First-principles data

Q: What does MACE-MPA-0 (machine-learned potential) give for L21 HfPd2Sn?
A: The longitudinal acoustic velocity (polycrystalline average) is 4.128 km s⁻¹, the shear sound speed (polycrystalline) is 1.862 km s⁻¹ and the θD from the mean sound velocity is 238.6 K.
In experiments on HfPd2Sn (I4/mmm), the Debye temperature is 171 K (polycrystal, calorimetric, T³ term of the low-temperature specific heat).

Task: estimate the DFT (r2SCAN) result for Cu9Al2In (Immm).
Answer: longitudinal acoustic velocity (polycrystalline average) 4.933 km s⁻¹, shear sound speed (polycrystalline) 2.246 km s⁻¹ and θD from the mean sound velocity 323.4 K

Task: estimate the PET-MAD-S 1.6 (machine-learned potential) result for NaCdAs (F-43m).
Answer: longitudinal acoustic velocity (polycrystalline average) 3.976 km s⁻¹, shear sound speed (polycrystalline) 2.291 km s⁻¹ and θD from the mean sound velocity 265.6 K

Q: What does DFT-PBEsol give for HfTi2Mo9 (Immm)?
A: The longitudinal acoustic velocity (polycrystalline average) is 5.893 km s⁻¹, the shear sound speed (polycrystalline) is 2.993 km s⁻¹ and the θD from the mean sound velocity is 399.4 K.

Q: What does DFT-PBEsol give for Ir4CuPd3 (C222)?
A: The longitudinal acoustic velocity (polycrystalline average) is 5.159 km s⁻¹, the shear sound speed (polycrystalline) is 2.697 km s⁻¹ and the θD from the mean sound velocity is 373.9 K.

Q: What does DFT (r2SCAN) give for HfTiZr4Ga4 (P4/m)?
A: The longitudinal acoustic velocity (polycrystalline average) is 5.477 km s⁻¹, the shear sound speed (polycrystalline) is 3.217 km s⁻¹ and the θD from the mean sound velocity is 395.2 K.

Q: What does DFT-PBEsol give for Hf3Zr3Zn2O2 (Cm)?
A: The longitudinal acoustic velocity (polycrystalline average) is 5.109 km s⁻¹, the shear sound speed (polycrystalline) is 2.859 km s⁻¹ and the θD from the mean sound velocity is 374.6 K.

Task: estimate the DFT-PBEsol result for Zr3TiNb2Sb2 (I4mm).
Answer: longitudinal acoustic velocity (polycrystalline average) 5.227 km s⁻¹, shear sound speed (polycrystalline) 2.830 km s⁻¹ and θD from the mean sound velocity 347.9 K

Q: What does SevenNet-0 (machine-learned potential) give for inverse perovskite Ba3PbO?
A: The longitudinal acoustic velocity (polycrystalline average) is 3.259 km s⁻¹, the shear sound speed (polycrystalline) is 1.605 km s⁻¹ and the θD from the mean sound velocity is 165.2 K.

Task: estimate the DFT-PBEsol result for Ag7AuAlGeSb (Cm).
Answer: longitudinal acoustic velocity (polycrystalline average) 3.695 km s⁻¹, shear sound speed (polycrystalline) 1.510 km s⁻¹ and θD from the mean sound velocity 196.6 K

Q: What does DFT-PBEsol give for V2TiMoO8 (Immm)?
A: The longitudinal acoustic velocity (polycrystalline average) is 8.712 km s⁻¹, the shear sound speed (polycrystalline) is 4.637 km s⁻¹ and the θD from the mean sound velocity is 711.4 K.

Q: What does DFT-PBEsol give for Zr6RuTeSe (P-6)?
A: The longitudinal acoustic velocity (polycrystalline average) is 5.134 km s⁻¹, the shear sound speed (polycrystalline) is 2.726 km s⁻¹ and the θD from the mean sound velocity is 333.5 K.

Q: What does SevenNet-l3i5 (machine-learned potential) give for Ga8Al2N4As5P (Pm)?
A: The longitudinal acoustic velocity (polycrystalline average) is 4.939 km s⁻¹, the shear sound speed (polycrystalline) is 2.362 km s⁻¹ and the θD from the mean sound velocity is 300.6 K.

Q: What does PET-MAD-S 1.6 (machine-learned potential) give for InAl3GaP3As2 (Cm)?
A: The longitudinal acoustic velocity (polycrystalline average) is 5.751 km s⁻¹, the shear sound speed (polycrystalline) is 3.275 km s⁻¹ and the θD from the mean sound velocity is 384.4 K.

Q: What does DFT-PBEsol give for SrIn2O4 (Fd-3m)?
A: The longitudinal acoustic velocity (polycrystalline average) is 5.247 km s⁻¹, the shear sound speed (polycrystalline) is 2.250 km s⁻¹ and the θD from the mean sound velocity is 306.4 K.

Task: estimate the hybrid DFT (HSE06) result for Sc2Rh4ZnAgB (I4mm).
Answer: longitudinal acoustic velocity (polycrystalline average) 5.215 km s⁻¹, shear sound speed (polycrystalline) 2.519 km s⁻¹ and θD from the mean sound velocity 345.7 K